r2SCAN predicts that the (110) surface of NbV4Mn5 in P4/mmm (8.1 Å film) (remark: doubtful) has a net spin moment of 0.4 μB per atom.

PBEsol gives BaSrZnAl in R3m an electronic density of states near the Fermi level (within about 0.4 eV) of 0.990 states/eV per atom.

MACE-MPA-0 (machine-learned potential) gives neutral antisite cobalt on the sulfur sublattice in CoPS in Pmn2_1 (24-atom host supercell, chemical potentials taken from the elemental phases) a formation energy of 2.5 eV.

TM predicts that a neutral vacant cadmium site in Cd2Hg3Te5 in Cm (30-atom host supercell, chemical potentials taken from the elemental phases) (remark: doubtful: it includes the strain energy of another functional's geometry) has a formation energy of 1.9 eV.

r2SCAN predicts that the Sc4FeCo3 (100) surface in I4/mmm (6.5 Å slab) has an average nearest-neighbor distance of 2.643 Å, an extent of the slab's atomic coordinates along the surface normal of 4.666 Å and a closest atom–atom distance of 2.579 Å.

HSE06 predicts that gold substituting for aluminum in TiSi2-type RuAl2 (1 out of 16) has a calculated largest eigenvalue gap in the neighborhood of the Fermi level of 0.224 eV and a calculated energy separation between the highest filled and lowest empty states of 0.000 eV. In experiments on undoped RuAl2 (Fddd), the band gap is 0.3 eV (polycrystal, 95% dense, Arrhenius fit of resistivity above 500 K).

HSE06 gives HgZnSe2 in Cm a calculated band-gap energy of 0.8 eV.

BLYP predicts that zinc substituting for cobalt (site 1 of 6) in Co6Ni7Cu in P3m1 (16.7% Zn doping) has an electronic density of states near the Fermi level (within about 0.4 eV) of 1.198 states/eV per atom, a spin polarisation of the electronic states near the Fermi level of -58.92 %, a total magnetization of the cell of 11.94 μ_B and a largest on-site spin moment of 1.762 μ_B.

LDA gives the Sc2CrH6 (111) surface in Fm-3m (7.5 Å slab) a calculated E_g (direct) of 0.847 eV.

MVS predicts that the LiSrBi (100) surface in P4/nmm (7.2 Å slab) has an E_vac − E_CBM of 1.7 eV.

r2SCAN gives lithium substituting for magnesium (8-fold site) in Mg5Au3 in P6_3/mcm (1 out of 20) an a-axis length of 7.953 Å, a cell parameter along the c axis of 5.537 Å, an avg. dopant–NN distance (8 neighbors) of 2.780 Å and a relative change in mean atomic volume of -1.238 %.

r2SCAN gives Nb6RhNi in Pm-3 an electronic density of states near the Fermi level (within about 0.4 eV) of 0.897 states/eV per atom.

r²SCAN+rVV10 gives Cu2GeTe3 in Cm an electronic density of states near the Fermi level (within about 0.4 eV) of 0.199 states/eV per atom.

rSCAN predicts that arsenic substituting for tellurium (next to 3 Cd and 1 Hg) in MgCdHg3Te5 in Cm (1 out of 15) (remark: doubtful: it includes the strain energy of another functional's geometry) has an energy of substitution of 1.3 eV.

r2SCAN predicts that neutral antisite manganese on the nickel sublattice (site 1 of 2) in MnNi6Zn in P-6m2 (24-atom host supercell, chemical potentials taken from the elemental phases) (remark: doubtful) has a formation energy of 0.0 eV.

HSE06+D3(BJ) gives a two-dimensional crystal of Hf2VSnSe8 in P2/m (1-layer-thick film) (remark: not the ground state) a largest on-site spin moment of 1.142 μ_B.

TM predicts that Ti3W in Cmcm (remark: doubtful: it includes the strain energy of another functional's geometry) has a ΔE_f of 0.1 eV/atom.

PBEsol predicts that the TiPtCuAl (110) surface in F-43m (6.5 Å slab) has an electronic density of states near the Fermi level (within about 0.2 eV) of 0.761 states/eV per atom.

r2SCAN gives AlGe2Sb in I-42d a stiffness matrix element C33 of 96.81 GPa, a stiffness matrix element C44 of 47.54 GPa, a Hill-averaged Poisson ratio of 0.234, a theoretical Vickers hardness (H_v, empirical model) of 5.745 GPa, an isotropic aggregate V_P of 4.870 km s⁻¹ and an aggregate shear-wave velocity V_S of 2.870 km s⁻¹.

HISS+SOC predicts that a two-dimensional crystal of WMoS3Se in Pmc2_1 (3-layer) has a calculated E_g (direct) of 1.272 eV.

r2SCAN gives Ti2Cu3Al in Cmmm a net spin moment of 0.3 μB per atom.

HSE06 gives K3Rb2AuO2Te in P-4m2 an atomic volume of 32 Å³/atom.

HSE06 gives SrCaMnBiO6 in Cm a calculated band-gap energy of 0.0 eV.

r2SCAN predicts that a neutral vacant lanthanum site (site 2 of 5) in La14InSn in P4/mmm (32-atom host supercell, chemical potentials taken from the elemental phases) has a formation energy of 1.4 eV.

r2SCAN gives neutral interstitial germanium in Ge3Si in R-3 (64-site supercell) (remark: doubtful: the cell, or its vacuum, may be too small for this result) an electronic density of states near the Fermi level (within about 0.4 eV) of 0.225 states/eV per atom.

HSE06 predicts that a slab model of the (100) surface of Sc2Ni6Si (about 8 Å thick, orientation given in the ordered crystal's axes, with cobalt in place of the outermost nickel) has an electronic density of states near the Fermi level (within about 0.2 eV) of 0.308 states/eV per atom, a spin polarisation of the electronic states near the Fermi level of 18.01 % and a largest on-site spin moment of 1.896 μ_B.

PBEsol gives Mg2LaSnGe in I4mm an atomic volume of 24 Å³/atom.

MACE-MPA-0+D3(BJ) (machine-learned potential) gives selenium substituting for titanium in BaTiO3 in Amm2 (1 out of 6) an energy of substitution of 7.4 eV.

rVV10 predicts that a two-dimensional crystal of C3NH5Br in P-1 (1-layer-thick film) has an E_vac − E_CBM of 3.2 eV.

r²SCAN+D3(BJ) predicts that Ti3MoS4Se2Te2 in Cm has a net spin moment of 0.2 μB per atom.

PBEsol gives lanthanum substituting for potassium in KNbO3 in Pm (1 out of 6) (remark: doubtful) an energy of substitution of -3.5 eV.

MACE-MPA-0 (machine-learned potential) gives aluminum substituting for platinum in Ca3Pt2Ga4 in C2/m (1 out of 6) an energy of substitution of 1.5 eV.